When a nanosheet of GaInSSe (two layers, turned 180°, Se over a hollow) is calculated with HSE06@PBE, the electron affinity is 4.43 eV. When half-Heusler NiSbZn is calculated with DFT (PBEsol), the atomic volume is 16.7 A^3/atom. When a nanosheet of lead(II) iodide is calculated with MACE-MPA-0+D3(BJ) (machine-learned potential), the E_form is -0.89 eV per atom. We ran DFT (PBEsol) on CeCuSn (P63/mmc) (remark: doubtful: the average over energy may be far from the value at the Fermi level itself, and can even change the other way) and found that its density of states within about 0.4 eV of the Fermi energy is 1.972 states/eV per atom and its degree of spin polarisation around E_F is 63.80 %. We ran LAK on Al2CoPt (P21) (remark: doubtful: it includes the strain energy of another functional's geometry) and found that its E_form is -0.72 eV per atom. We ran PET-MAD-S 1.6 (machine-learned potential) on HfMoN2 (P-6m2) and found that its E_form is -1.07 eV per atom. When Ir2Au3 (Immm) is calculated with DFT (r2SCAN), the calculated E_g is 0.00 eV. When PbZrO3 (P4mm) is calculated with DFT (PBE), the atomic volume is 14.9 A^3/atom. Measurements on PbZrO3 (Pbam) find a volume of 14.25 Å³/atom (300 K, diffraction). When a nanosheet of Cd2ClP is calculated with PBE+D3 (remark: doubtful), the work function is 4.52 eV. When HfNbS8TaZr (P2/m) (1 + 1 superlattice) is calculated with PBE+D3(BJ), the atomic volume is 19.8 A^3/atom. We ran DFT-LDA on BiCl2O2Y (P4mm) (1 + 1 superlattice) and found that its m_e* is 0.28 m₀. When a sheet of VS2 (two layers, turned 180°, S over S) is calculated with PBE+D3(BJ), the a-axis lattice constant is 3.137 Å, the ⟨d_NN⟩ is 2.344 Å, the vertical distance between the top and bottom atoms is 9.300 Å and the center-to-center interlayer distance is 6.313 Å. When a nanosheet of gallium(II) selenide is calculated with DFT-LDA, the IP is 6.08 eV. We ran PW91 on Pb2Sn2Se2TeS (P4/mmm) (2 + 2 superlattice) (remark: doubtful: it includes the strain energy of another functional's geometry) and found that its E_form is -0.46 eV per atom. We ran DFT (PBE) on CeHfO4 (P4/mmm) (1 + 1 superlattice) (remark: doubtful) and found that its harmonic mean of the directional hole effective masses is 1.361 m₀. When CNNbW (Pmm2) is calculated with DFT (r2SCAN), the atomic volume is 10.7 A^3/atom. We ran rSCAN on InGaO3 (R3c) and found that its calculated E_g is 2.34 eV. When InGaO3 (β-Ga2O3 type, C2/m) is measured, the band gap is 3.3 eV (approximate). We ran DFT-LDA on BrClI2K4 (Cm) (1 + 1 superlattice) and found that its D_calc is 3.171 g cm⁻³, its ⟨d_NN⟩ is 3.173 Å, its a-axis lattice constant is 15.22 Å, its cell parameter along the b axis is 4.594 Å, its lattice parameter c is 8.001 Å and its angle β between the conventional lattice vectors a and c is 100.3 deg. We ran PBE+D3(BJ) on orthorhombic silicon disulfide (Ibam) and found that its atomic volume is 23.8 A^3/atom. As measured, it has a volume of 24.65 Å³/atom (diffraction). We ran MEAM (force field) on L10 NiPd (1 + 1 superlattice) and found that its bulk modulus B_0 is 188 GPa. We ran r2SCAN+D4 on a nanosheet of bismuth(III) sulfide (two layers, turned 180°, S over S) and found that its IP is 6.58 eV. When GeSi2 (I41/amd) is calculated with GFN1-xTB (tight binding), the bulk modulus B_0 is 78 GPa. When AgPb (P4/nmm) (2 + 2 superlattice) is calculated with EAM (force field), the bulk modulus B_0 is 59 GPa. When Zn4TeSSe2 (P3m1) (3 + 3 superlattice) is calculated with DFT (r2SCAN), the harmonic mean of the directional hole effective masses is 0.325 m₀.